DFT results

Q: What does DFT (PBEsol) give for TiNiGeSi (Pmn2_1, orthorhombic)?
A: The mean atomic volume is 13.5 Å³ per atom.

Q: What does PET-OMat-S (machine-learned potential) give for V3IrN (Pm-3m)?
A: The mean atomic volume is 12.0 Å³ per atom.

Q: What does DFT (PBEsol) give for Li2Cu2CrTe4 (C2/m)?
A: The mean atomic volume is 21.1 Å³ per atom.

Task: estimate the SOGGA result for Pb2LaBiO6 (C2/m, monoclinic).
Answer: mean atomic volume 16.1 Å³ per atom

Q: What does r2SCAN meta-GGA give for Y2ZnPtO6 (C2/m, monoclinic)?
A: The mean atomic volume is 11.9 Å³ per atom.

Task: estimate the MACE-MPA-0 (machine-learned potential) result for ZrGaAl2 (P4/mmm, tetragonal).
Answer: mean atomic volume 17.0 Å³ per atom

Experiment gives YCrB4 (Pbam) a volume of 9.87 Å³/atom (diffraction).
Q: What does DFT (PBEsol) give for YCrB4 (Cmmm, orthorhombic)?
A: The mean atomic volume is 9.5 Å³ per atom.

Task: estimate the DFT (PBEsol) result for FePt3Pd12 (P4/mmm, tetragonal) (at 10 GPa).
Answer: mean atomic volume 13.9 Å³ per atom

Task: estimate the HISS result for ScRu2 (Fd-3m, cubic).
Answer: mean atomic volume 15.9 Å³ per atom

In experiments on unstrained CuNbO3 (C2/m), the volume is 13.54 Å³/atom (diffraction).
Q: What does r2SCAN meta-GGA give for CuNbO3 (C2/m, monoclinic) (uniaxial strain ε = +3% along [100])?
A: The mean atomic volume is 14.0 Å³ per atom.

Q: What does HSE06 hybrid DFT give for TaPd6Sb (P4/mmm, tetragonal)?
A: The mean atomic volume is 15.7 Å³ per atom.

Q: What does SevenNet-l3i5 (machine-learned potential) give for Cd2AuZn3 (R-3m, rhombohedral) (+2% isotropic strain within the (0001) plane)?
A: The mean atomic volume is 18.2 Å³ per atom.

Task: estimate the SevenNet-l3i5 (machine-learned potential) result for ScAgCd2 (Fm-3m, cubic).
Answer: mean atomic volume 20.3 Å³ per atom

Task: estimate the r2SCAN meta-GGA result for Zr5Ti3Co2Ag6 (I4mm) (remark: doubtful).
Answer: mean atomic volume 18.0 Å³ per atom

When C10H12N2 (P-1) is measured, the volume is 8.84 Å³/atom (100 K, diffraction).
Q: What does rVV10 give for C10H12N2 (P-1, triclinic) (remark: doubtful: two programs disagree under rVV10)?
A: The mean atomic volume is 8.5 Å³ per atom.

Q: What does PET-OMAD-S (machine-learned potential) give for Zr2MoGe2 (P4/mbm, tetragonal)?
A: The mean atomic volume is 17.4 Å³ per atom.

Task: estimate the DFT (PBEsol) result for BaNiC2O6 (R-3m, rhombohedral) (remark: not the ground state).
Answer: mean atomic volume 11.8 Å³ per atom

Task: estimate the rev-vdW-DF2 result for HfPt2Se6 (C2/m).
Answer: mean atomic volume 22.6 Å³ per atom

Task: estimate the TM result for NiAuIn4 (P4/mmm).
Answer: mean atomic volume 21.0 Å³ per atom

Q: What does r2SCAN meta-GGA give for Sr2CaGa2P4 (P1, triclinic)?
A: The mean atomic volume is 24.1 Å³ per atom.

Task: estimate the DFT (PBEsol) result for Au7Ni2 (P-31m, trigonal).
Answer: mean atomic volume 15.7 Å³ per atom

Task: estimate the HSE06 hybrid DFT result for GaSiO3 (P-31m).
Answer: mean atomic volume 11.4 Å³ per atom

Q: What does PET-OMat-S (machine-learned potential) give for Sc2PBi (P6_3/mmc, hexagonal)?
A: The mean atomic volume is 22.5 Å³ per atom.

Q: What does r2SCAN+D3(BJ) give for MgTiN2 (R-3m, rhombohedral)?
A: The mean atomic volume is 9.6 Å³ per atom.